Simulation summary

According to PBE0@PBE, Sn$_{3}$ZrS$_{8}$ [C2/m] (-0.5% uniaxial strain along [010]) (remark: doubtful: the k-points may have missed a band edge, or a crossing of bands) has a calculated band gap E$_{g}$ of 1.58 eV.

At the PBE0@PBE level, CdZnSiTe4 [C2] shows a calculated band gap E$_{g}$ of 2.77 eV.

At the LDA (VWN) level, a two-dimensional (2D) nanosheet of SnO (-3% uniaxial strain along a shortest lattice vector) shows a calculated band gap E$_{g}$ of 2.91 eV.

At the DFT (PBE) level, HfZrS2Se2 [P1] (P1 order with 67% unlike pairs) shows a calculated band gap E$_{g}$ of 1.85 eV.

At the GW (G₀W₀@PBE) level, AlBN2 [Cm] (+1% biaxial strain in the (001) plane) shows a calculated band gap E$_{g}$ of 3.67 eV.

According to HSEsol, sulvanite-type TaCu$_{3}$S$_{4}$ has a calculated band gap E$_{g}$ of 2.93 eV. Measurements on it find a band gap of 2.75 eV (sulvanite).

At the DFT (PBE) level, WAs2 [C2/m] (-1.5% uniaxial strain along [100]) shows a calculated band gap E$_{g}$ of 0.00 eV.

At the DFT (PBE) level, ordered W$_{0.5}$Mo$_{0.5}$ [Cmmm] (+4.5% biaxial strain in the (010) plane, other dimensions held) shows a calculated band gap E$_{g}$ of 0.00 eV.

At the rev-vdW-DF2 level, MoTiN$_{2}$ [P$\bar{3}$m1] shows a calculated band gap E$_{g}$ of 0.00 eV.

At the GW (G₀W₀@PBE) level, HfO2 [P42/nmc] (at 5 GPa) shows a calculated band gap E$_{g}$ of 6.30 eV. Experiment gives HfO2 (monoclinic, P21/c) at ambient pressure a band gap of 5.8 eV.

At the DFT (PBE) level, ZnGaInO$_{4}$ [R3m] (-3% uniaxial strain along [0001]) shows a calculated band gap E$_{g}$ of 1.46 eV. In the lab, unstrained ZnGaInO4 (R-3m) shows a band gap of 3.5 eV (single crystal).

At the GW (G₀W₀@PBE) level, Bi$_{2}$Pb$_{2}$Se$_{5}$ [P$\bar{3}$m1] shows a calculated band gap E$_{g}$ of 0.60 eV.

At the WC level, Ti2N2O [Cmc21] shows a calculated band gap E$_{g}$ of 2.09 eV.

According to DFT (PBEsol), a two-dimensional (2D) nanosheet of GaAlP$_{2}$S$_{6}$ has a calculated band gap E$_{g}$ of 1.46 eV.

According to DFT (PBEsol), β-Si$_{3}$N$_{4}$ [P6$_{3}$/m] has a calculated band gap E$_{g}$ of 4.18 eV. Experiment gives Si3N4 (amorphous) a band gap of 5.0 eV (approximate value).

According to DFT (r2SCAN), Fe$_{4}$Ni$_{3}$ [C2/m] has a calculated band gap E$_{g}$ of 0.00 eV.

According to GW (G₀W₀@PBE), wurtzite AlAs has a calculated band gap E$_{g}$ of 2.36 eV. Measurements on AlAs (F-43m) find a band gap of 2.17 eV (300 K, indirect).

According to PBEsol+D3, Sn3CGe2 [I-4m2] (+2.25% biaxial strain in the (001) plane) has a calculated band gap E$_{g}$ of 0.00 eV.

At the DFT (r2SCAN) level, Cd4CCl4 [I4/mmm] shows a calculated band gap E$_{g}$ of 0.90 eV.

According to r2SCAN+D3(BJ), Al$_{3}$B$_{3}$N$_{4}$As$_{2}$ [P3m1] has a calculated band gap E$_{g}$ of 0.00 eV.

According to GW (G₀W₀@PBEsol), rhombohedral perovskite CsGeBr$_{3}$ (+2.25% shear strain between [0001] and [11-20]) has a calculated band gap E$_{g}$ of 1.08 eV.

At the revPBE level, CdY$_{2}$Se$_{4}$ [P$\bar{6}$m2] (at 1.5 GPa) shows a calculated band gap E$_{g}$ of 1.20 eV.

At the PBEsol+D3(BJ) level, SiPCl [P1] (-0.8% uniaxial strain along [001]) shows a calculated band gap E$_{g}$ of 0.75 eV.

According to optB88-vdW, TiSiC$_{2}$ [P3m1] (-3% uniaxial strain along [0001], other dimensions held) has a calculated band gap E$_{g}$ of 1.27 eV.

At the vdW-DF-cx level, Ga$_{3}$Ni$_{9}$C [P4/mmm] shows a calculated band gap E$_{g}$ of 0.00 eV.

At the HSE06@PBE level, GeSi7 [Amm2] shows a calculated band gap E$_{g}$ of 1.05 eV.

According to rev-vdW-DF2, Ti$_{2}$Ta$_{2}$CN [Pm] (on the lattice of Hf2Ti2CN) has a calculated band gap E$_{g}$ of 0.00 eV.

At the GW (G₀W₀@PBE) level, KF [Fm$\bar{3}$m] shows a calculated band gap E$_{g}$ of 9.82 eV. Experimentally, it has a band gap of 10.7 eV (rocksalt).

According to DFT (PBEsol), Cu2InAlS4 [I-4] (on the lattice of Cu2InAlSe4) has a calculated band gap E$_{g}$ of 0.20 eV.

At the DFT (PBEsol) level, Cr$_{3}$Mo$_{4}$TiN$_{8}$ [P3m1] (at 6 GPa) shows a calculated band gap E$_{g}$ of 0.00 eV.

At the DFT (LDA) level, SnPb$_{2}$Se$_{3}$ [P$\bar{3}$m1] (at 1 GPa) shows a calculated band gap E$_{g}$ of 0.00 eV. When SnPb2Se3 (alloy, Fm-3m) is measured, the band gap is 0.1 eV (film, doped, 2 K, infrared Landau-level magneto-spectroscopy).

According to PBEsol0, Ti$_{2}$SrBaO$_{6}$ [I4mm] has a calculated band gap E$_{g}$ of 3.97 eV. When Ba0.5Sr0.5TiO3 (alloy, Pm-3m) is measured, the optical gap is 3.2 eV (film, spin-coated at 8000 rpm on Si(100), annealed 850 C, reflectance Tauc plot).